Ca3SiO in Imma by HSE06 -> lattice constant a 6.654 Å, lattice constant b 9.413 Å, lattice constant c 6.677 Å, density 2.610 g/cm³, mean distance to the nearest neighbour 2.510 Å, shortest distance from Si to its first shell of neighbours 3.095 Å; vs measured: a = 6.668, b = 9.43, c = 6.668 Å (single crystal, 295 K, single-crystal XRD, on the paper's own axes)
C14H8S2 in P21/c, #14 by HSE06+D3 -> lattice constant a 17.34 Å, lattice constant b 7.531 Å, lattice constant c 8.273 Å, density 1.480 g/cm³, mean distance to the nearest neighbour 1.215 Å, β of the conventional cell 93.61 °
BaAl2HfO6 in P21/c, at 2.5 GPa by r2SCAN -> lattice constant a 5.437 Å, lattice constant b 5.173 Å, lattice constant c 10.44 Å, density 5.865 g/cm³, mean distance to the nearest neighbour 1.858 Å, mean distance from the Hf site to its 6 nearest neighbours 2.088 Å
Sr3LaRuZnO8 in Amm2, #38, biaxially strained by +1.6% in the (100) plane by r2SCAN -> lattice constant a 5.492 Å, lattice constant b 5.636 Å, lattice constant c 12.79 Å, density 5.838 g/cm³, mean distance to the nearest neighbour 2.131 Å, shortest distance from O to its first shell of neighbours 1.922 Å
BaNiCu2 in R3m, #160, biaxially strained by -2% in the (0001) plane by r2SCAN -> lattice constant a 4.117 Å, lattice constant c 16.28 Å, density 6.737 g/cm³, mean distance to the nearest neighbour 2.547 Å, shortest distance from Ba to its first shell of neighbours 3.007 Å, longest distance from Ba to its first shell of neighbours 3.009 Å
C2Cl4N3P in Cmcm, #63, biaxially strained by -1.5% in the (010) plane by HSE06+D3 -> lattice constant a 7.180 Å, lattice constant b 12.99 Å, lattice constant c 8.635 Å, density 1.969 g/cm³, mean distance to the nearest neighbour 1.552 Å, shortest distance from C to its first shell of neighbours 1.306 Å
K2PbCd2Te4 in C2/m, #12, ε_[100] = -1%, uniaxial by HSE06 -> lattice constant a 17.11 Å, lattice constant b 4.637 Å, lattice constant c 8.637 Å, density 5.243 g/cm³, mean distance to the nearest neighbour 3.050 Å, shortest distance from Pb to its first shell of neighbours 3.266 Å
Al4N2AsSb in P3m1, #156, under an applied pressure of 10 GPa by r2SCAN -> lattice constant a 3.081 Å, lattice constant c 14.13 Å, density 4.753 g/cm³, mean distance to the nearest neighbour 2.116 Å
Na2LiCu3C6 in R32, #155 by r2SCAN -> lattice constant a 7.195 Å, lattice constant c 14.70 Å, density 2.385 g/cm³, mean distance to the nearest neighbour 1.702 Å
Cu3NbSe4 in I-42m, #121 by r2SCAN -> lattice constant a 5.604 Å, lattice constant c 11.10 Å, density 5.710 g/cm³, mean distance to the nearest neighbour 2.413 Å
Mg4Pt2GaSn in P-6m2, +1% uniaxial strain along [1-100] by r2SCAN -> lattice constant a 4.517 Å, lattice constant c 8.528 Å, density 7.507 g/cm³, mean distance to the nearest neighbour 2.677 Å, shortest distance from Pt to its first shell of neighbours 2.590 Å, longest distance from Pt to its first shell of neighbours 3.052 Å
Ru2IrO6 in P-3m1 by r2SCAN -> lattice constant a 3.445 Å, lattice constant c 8.261 Å, density 9.588 g/cm³, mean distance to the nearest neighbour 2.070 Å, shortest distance from Ru to its first shell of neighbours 2.068 Å, longest distance from Ru to its first shell of neighbours 2.110 Å